Computed values

| Crystal | Symmetry | Case | Functional | Remark | Result | experiment |
|---|---|---|---|---|---|---|
| Al2O3 | Pbcn, orthorhombic | substitutional Er impurity at the Al site, 1 in 16 | GGA-PBEsol | - | calculated widest DOS gap near the Fermi level E_F 2.817 eV; calculated occupied-unoccupied gap 0.767 eV | undoped Al2O3 (α, R-3c): band gap = 8.8 eV (300 K) |
| chalcopyrite AlAgS2 | - | substitutional Pt impurity at the Ag site, 1 in 8 | HSE06 | doubtful | calculated widest DOS gap near the Fermi level E_F 1.484 eV | undoped AlAgS2 (I-42d): band gap = 3.13 eV (single crystal, room-temperature gap) |
| PtSn4S10 | P-3m1, trigonal | neutral antisite Pt on the Sn sublattice (site 2 of 2), 45-atom cell | HSE06+D3(BJ) | - | calculated widest DOS gap near the Fermi level E_F 1.617 eV; calculated occupied-unoccupied gap 1.617 eV | - |
| Pd3Fr2Te4 | Fmmm, orthorhombic | - | HSE06 | - | calculated widest DOS gap near the Fermi level E_F 1.355 eV; calculated occupied-unoccupied gap 1.355 eV | - |
| CdNa2Ge2S6 | Cc, monoclinic | substitutional In impurity at the Cd site, 1 in 4 | HSE06 | - | calculated widest DOS gap near the Fermi level E_F 3.081 eV; calculated occupied-unoccupied gap 0.000 eV | - |
| AgInSiSe4 | I-4 | Zn substituting for In, 1 in 5 | HSE06 | - | calculated widest DOS gap near the Fermi level E_F 2.293 eV; calculated occupied-unoccupied gap 0.000 eV | - |
| Zn2Hg2MgSe5 | I-4m2, tetragonal | substitutional Cd impurity at the Zn site, 1 in 10 | GGA-PBEsol | - | calculated widest DOS gap near the Fermi level E_F 0.355 eV; calculated occupied-unoccupied gap 0.355 eV | - |
| Ge2STe | Cc | - | HSE06 | - | calculated widest DOS gap near the Fermi level E_F 0.669 eV; calculated occupied-unoccupied gap 0.669 eV | - |